compound; space group; system; measured; functional; remark; average volume per atom [Å3/atom]
trigonal Al2 Bi3 Ga1; P3m1; -; -; PET-OMat-S (machine-learned potential); -; 34
orthorhombic Al1 Cu1 Zr1; Imma; -; -; EAM (force field); -; 16
Y2Ru2O7; Fd-3m; -; -; r2SCAN; -; 12
Rh5Pd4; I4/mmm; -; -; r2SCAN; -; 14
Mg3Y3Au2Cu; P-62m; -; -; PBEsol; -; 22
tetragonal Gd1 Pd2 Si2; I4/mmm; -; -; HSE03; -; 17
tetragonal ordered CdS₀.₈Se₀.₂; I4/m; -1% uniaxial strain along [001]; -; TM; -; 20
orthorhombic ordered In₂Se₀.₅S₀.₅; Amm2; -; -; MACE-MPA-0 (machine-learned potential); -; 27
tetragonal Fe2 Na1 Sb2; I4/mmm; -0.8% uniaxial strain along [100]; -; PET-OMat-S (machine-learned potential); -; 21
trigonal ordered Mg₀.₂₅Cd₀.₂₅Zn₀.₅O; P3m1; -; -; MACE-MPA-0 (machine-learned potential); -; 13
trigonal ordered Ga₀.₈₇₅Al₀.₁₂₅Te₀.₁₂₅Se₀.₈₇₅; P3m1; -; -; r2SCAN+D3(BJ); -; 25
Au2Pb5; R-3m; -; -; PBEsol; -; 28
monoclinic Hf1 S4 Sn1; C2/m; -; -; LDA; -; 21
cubic C1 Se2; Pa-3; -; -; r2SCAN+D3(BJ); -; 30
orthorhombic Ce1 In2; Cmmm; -; -; SevenNet-l3i5 (machine-learned potential); -; 26
HfNiGa; P-62m; +2% uniaxial strain along [0001]; -; r2SCAN; -; 15
cubic Co1 Ta1 Ti1 W1; F-43m; -; -; TM; -; 15
PtIrCu2Al2; Fmm2; -; -; r2SCAN-L; -; 15
tetragonal Ge1 Ni3 Pd3 Si5; P4mm; -; -; HSE12s; -; 13
C5P4; R3c; -; -; HSE06+D3(BJ); -; 20
trigonal Pt2 Se3 Ta1 Te3; P3m1; -; -; r2SCAN+D3(BJ); -; 24
monoclinic C₄H₄Cl₂HgN₂O; P2₁/c; at 6 GPa; C4H4Cl2HgN2O (P21/c) at ambient pressure: volume 13.60 Å³/atom (295 K, diffraction); HSE06+D3; -; 11
TiCuFeAl; F-43m; -; -; r2SCAN; -; 13
orthorhombic Hg2 Pb1 Se6 Zn3; Pmm2; -; -; HSE06; -; 28
Sc2Mg3Ge; Pm; -; -; r2SCAN; -; 21
rhombohedral Ca1 H6 Ti1; R-3m; -; -; PBEsol; doubtful: it relaxed to a cell whose proportions differ from the given one's by over 8%; 9
orthorhombic Li1 Mn1 O4; Cmcm; -; volume 12.27 Å³/atom (diffraction); HSE06; -; 12
orthorhombic Ba2 S4 Si1; Ama2; -; -; PBEsol; -; 27
Mg2PN3; Cmc21; +2.4% biaxial strain in the (100) plane; unstrained Mg2PN3 (Cmc21): volume 10.87 Å³/atom (diffraction); MACE-MPA-0 (machine-learned potential); -; 11
NaAgZn2F6; P4/mmm; -; -; PET-MAD-S 1.6 (machine-learned potential); -; 13
monoclinic Ga2 Pd2 Pt1; C2; -; -; PBEsol; -; 15
La2Ni3MnGa4; P-4m2; -; -; PBEsol; -; 17